First-principles data

* ordered W₀.₅Mo₀.₅S₀.₅Te₁.₅ (space group No. 156), (0001) biaxial strain, ε = +1%: DFT (PBE) (remark: doubtful: the gap is so narrow that the bands may be crossed or inverted) theoretical band gap Eg 0.08 eV
* Al₃BGa₂N₆ (space group No. 157), (0001) biaxial strain, ε = -1%: PET-OMAD-S (machine-learned potential) mean atomic volume 9.7 A^3/atom
* RbO (space group Immm): DFT-LDA theoretical band gap Eg 1.72 eV
* SnAl7 (space group P4/mmm): optB86b-vdW heat of formation 0.07 eV atom⁻¹
* BeCd₂Se₄Zn (space group No. 6), (100) biaxial strain, ε = +1.5%: DFT (PBE) hole effective mass (harmonic mean over directions) 0.278 m₀, E_strained − E_unstrained 2.920 meV per atom, mean in-plane stress (negative in compression) 1.320 GPa
* B2 NiAl (space group Pm-3m), +1.6% biaxial strain in the (110) plane: DFT (PBEsol) volumetric mass density 5.939 g cm⁻³, ⟨dNN⟩ 2.475 Å, shortest Al–neighbor distance in the first coordination shell 2.475 Å, longest Al–X distance (X = first-shell neighbor) 2.519 Å, strain along the (110) plane normal -1.084 % [expt.: unstrained NiAl (B2, Pm-3m): density = 5.9 g/cm³ (approximate)]
* Al₂As₂InP (space group No. 44): DFT (PBE) frequency of the lowest Γ-point optical mode (negative values denote imaginary frequencies) 75.85 cm^-1
* α-LiNOSi, -1.2% axial strain in the [010] direction: r2SCAN+D3(BJ)-ATM theoretical band gap Eg 6.32 eV
* niobium carbide (NbC) (space group No. 194): DFT (PBEsol) mean atomic volume 11.2 A^3/atom [expt.: NbC (Fm-3m): volume = 11.16 Å³/atom (diffraction)]
* Al₆N₅P (space group No. 8): MACE-MPA-0 (machine-learned potential) heat of formation -1.18 eV atom⁻¹
* ordered In₀.₅Ga₀.₅N (space group No. 8), +1% axial strain in the [001] direction: GFN1-xTB (tight binding) E_strained − E_unstrained 0.409 meV per atom, stress along the uniaxial loading direction (positive for tension) 0.892 GPa
* C₂NbV (space group No. 187), (0001) biaxial strain, ε = -3%: DFT (PBE) density of states within about 0.2 eV of the Fermi energy 0.774 states/eV per atom, average Fermi velocity 3.020 10⁵ m/s, degree of spin polarisation around EF 0.35 %, largest local spin magnetic moment μ_spin 0.437 Bohr magnetons, E_strained − E_unstrained 37.90 meV per atom, mean in-plane stress (negative in compression) -19.03 GPa